Calculated properties

When Re2Se3Te in P3m1 is calculated with optB88-vdW (remark: doubtful: it includes the strain energy of another functional's geometry), the ΔEf is 0.03 eV per atom.

We ran GFN1-xTB (tight binding) on RuCoNi2Si8 in Cmmm (biaxially strained by +2.25% in the (001) plane, cell otherwise fixed) and found that its strain energy is 11.88 meV atom⁻¹ and its average in-plane normal stress (+ tensile, − compressive) is 5.135 GPa.

We ran GFN1-xTB (tight binding) on WMoSe4 in C2/m (-4.5% uniaxial strain along [010], other dimensions held) and found that its calculated Eg is 1.00 eV. Experiment gives Mo0.5W0.5Se2 (monolayer, P63/mmc) an optical gap of 1.57 eV (monolayer, 300 K, photoluminescence).

When trigonal K3NaSe2O8 (ε_[1-100] = -1.5%, uniaxial) is calculated with PBEsol (remark: without LO-TO splitting), the highest optical phonon frequency at Γ is 904 1/cm.